Calculated properties

According to DFT (PBE), Cd4AlVO8 (P2/m) has a V/N of 12 Å3/atom.
At the DFT (PBEsol) level, PdRu5GeSi5 (P4mm) shows a V/N of 13 Å3/atom.
According to r2SCAN meta-GGA, Ag5Pb2O6 (P-31m) (-3.6% uniaxial strain along [0001]) has a V/N of 15 Å3/atom. When unstrained Ag5Pb2O6 (P-31m) is measured, the volume is 15.03 Å³/atom (diffraction).
At the PET-OMAD-S (machine-learned potential) level, CdGeNP (P3m1) (at 2 GPa) shows a V/N of 18 Å3/atom.
At the PBE+D3(BJ) level, W3VSe6Te2 (P3m1) shows a V/N of 21 Å3/atom.
According to DFT (PBEsol), ordered AlAs0.5Sb0.5 (R3m) (+1% uniaxial strain along [11-20]) has a V/N of 26 Å3/atom.
According to DFT-LDA, In6AlAs4Sb3 (Imm2) (+1% biaxial strain in the (001) plane) has a V/N of 30 Å3/atom.
According to SevenNet-0 (machine-learned potential), Zr4Co7Ge6 (Im-3m) has a V/N of 14 Å3/atom.